compound; space group; system; method; bulk modulus B0 [GPa]; lab value
rhombohedral Ti₃Co₄Pt; #166; -; HSE06; 223; -
cubic Pd₆Cu₂B; #225; lattice parameters set to Pd₆Ag₂B values; r2SCAN; 117; -
orthorhombic MoNi₅; #65; -; EAM (force field); 162; -
rock-salt HfN; -; -; HSE06; 287; bulk modulus 260 GPa
tetragonal ordered CaMg₀.₅Hg₀.₅Bi₂; #119; -; MACE-MPA-0 (machine-learned potential); 35; -
CdHg4Se3Te2; Cm; -; PBEsol; 47; -
cubic Mo₇Al; #225; -; EAM (force field); 125; -
trigonal Zn₃Se₂Te; #156; -; SevenNet-0 (machine-learned potential); 51; -